compound  symmetry  case  functional  remark  top optical phonon [cm⁻¹]  measured
Mg₇Sn  Fm3̄m  -  SOGGA  without LO-TO splitting  258  -
CsCuCdS₂  Cmme  -  r2SCAN  without LO-TO splitting  392  -
CaCuPtSi₂  I4̄m2  -1.2% biaxial strain parallel to (001)  PET-OMAD-S (machine-learned potential)  without LO-TO splitting  415  -
Au₄Ag₃  I4/mmm  -  PBEsol  without LO-TO splitting  168  -
RbAg₂CuS₂  I4/mmm  using the RbNa₂CuS₂ cell parameters  MACE-MPA-0 (machine-learned potential)  without LO-TO splitting  360  -
Sc2GaN3  I4/mmm  at 9 GPa  PBEsol  without LO-TO splitting  680  -
NaAlSe2  C2/c  -0.8% biaxial strain in the (001) plane  HISS  without LO-TO splitting  437  -
Cd3ZnS3Te  Pm  +0.5% biaxial strain in the (010) plane  r2SCAN  without LO-TO splitting  295  -
Bi₄Te₃  R3̄m  -  GFN1-xTB (tight binding)  without LO-TO splitting  186  -
Zr₃NiCu₂Al₃  P6̄2m  -  EAM (force field)  without LO-TO splitting  348  -
MoIr5  Cmmm  -  GAM  without LO-TO splitting  233  -
InGaAl₂N₄  I4̄2m  -2.4% biaxial strain parallel to (001)  PBEsol  without LO-TO splitting  687  -
Mg₆SSe₂Te₃  Pm  -  MACE-MPA-0 (machine-learned potential)  without LO-TO splitting  310  -
Al₂SnO₅  Cmcm  -  PET-MAD-S 1.6+D3(BJ) (machine-learned potential)  without LO-TO splitting  881  -
Ta₂O₅  Cmmm  sheared by +1.5% between the [001] and [100] axes  PBEsol  without LO-TO splitting  855  -
BeZn₂S₃  Imm2  pressure: 3 GPa  r2SCAN+D3(BJ)-ATM  without LO-TO splitting  569  -
YNi₃Cu₂  P6/mmm  -  PBEsol  without LO-TO splitting  319  -
NaSbO₂  C2/c  -  PBEsol  without LO-TO splitting  580  -
LaAgO  P4/nmm  -  vdW-DF  without LO-TO splitting  417  -
MgBr2  I-42d  -  PBEsol  without LO-TO splitting  301  -
cubic Cu₃N  -  uniaxial strain ε = +3% along [111]  AM05  without LO-TO splitting  675  Cu3N (cubic anti-ReO3, Pm-3m): highest zone-centre phonon = 629.1 cm⁻¹ (film, FTIR reflectivity and transmissivity)
γ-CsPbI₃  -  -  HSE06  without LO-TO splitting  115  -
GaAlB₂N₄  Amm2  -1.5% biaxial strain parallel to (001)  PBEsol  without LO-TO splitting  959  -
As₅P₃  P3m1  -  rVV10  without LO-TO splitting  374  -
MgPt  P4/mmm  -  HSEsol  without LO-TO splitting  278  -
Pb₅SnS₅Se  P3m1  -  r2SCAN  without LO-TO splitting  235  -
Cd₄ZnTe₅  I4̄m2  -  PBEsol  without LO-TO splitting  175  -
TlSbF₄  C2  -2% biaxial strain parallel to (001)  HISS  without LO-TO splitting  543  -
ZnHg2TeSSe  P21  -  PET-MAD-S 1.6 (machine-learned potential)  without LO-TO splitting  287  -
MnFeZn₄  P4/mmm  -  PBEsol  without LO-TO splitting  253  -
chalcopyrite CuGaS₂  I4̄2d  -  PBEsol  without LO-TO splitting  364  highest zone-centre phonon = 372 cm⁻¹ (chalcopyrite, Raman spectroscopy)
HfZrBi2S2  Imm2  -  r2SCAN  without LO-TO splitting  293  -